DFT results

Calculations on Ni2Ag3Al3 (P4mm) (on the lattice of Ni2Cu3Al3) with r2SCAN yield a calculated band gap of 0.00 eV. Calculations on CdSiP2 chalcopyrite with PBE yield a volume of 21.7 Å³ per atom. With PBE, we obtain for fluorite CaF2 (remark: without LO-TO splitting) a highest zone-center phonon of 307 cm⁻¹. Experiment gives it a highest zone-centre phonon of 323 cm⁻¹ (fluorite, single crystal, 300 K, Raman spectroscopy). With PBEsol, we obtain for BeCd2ZnSe4 (#25) an electron effective mass of 0.11 electron masses. With PBE, we obtain for LiNbO3 (#127) a density of 4.260 g/cm³, a mean distance to the nearest neighbour of 2.062 Å, a lattice constant a of 5.411 Å, a lattice constant c of 3.936 Å and a shortest distance from Nb to another atom of 1.968 Å. In experiments on LiNbO3 (R3c), the density is 4.64 g/cm³ (298 K). With revPBE+D3(BJ), we obtain for chalcopyrite CuAlTe2 a volume of 26.6 Å³ per atom. With r2SCAN+rVV10, we obtain for Sr2Hg2CTe (#174) (remark: doubtful: it includes the strain energy of another functional's geometry) a formation energy of -0.15 eV per atom. Calculations on B1 ScS with WC yield a density of states within about 0.2 eV of the Fermi level of 0.504 states/eV per atom, a mean Fermi velocity of 7.575 10⁵ m/s, a shear modulus (Hill average) of 61.13 GPa, a Young's modulus (Hill average) of 155.8 GPa, an elastic constant C11 of 279.1 GPa and an elastic constant C12 of 33.08 GPa. Calculations on AgNO3 (R-3c) with PBE (remark: without LO-TO splitting) yield a highest zone-center phonon of 1253 cm⁻¹. Calculations on CdZnSSe (Pmc21) with PBEsol yield a lowest optical phonon at the zone centre (negative if imaginary) of 35.77 cm⁻¹. Calculations on CaPbHf2O6 (#38) (at 5 GPa) with PBEsol yield a volume of 12.9 Å³ per atom. Calculations on ordered Na0.5Li0.5NbO3 (#146) (+1.5% biaxial strain in the (11-20) plane) with PBEsol yield an energy relative to the unstrained cell of 1.902 meV/atom and a mean in-plane stress, positive in tension of 1.915 GPa.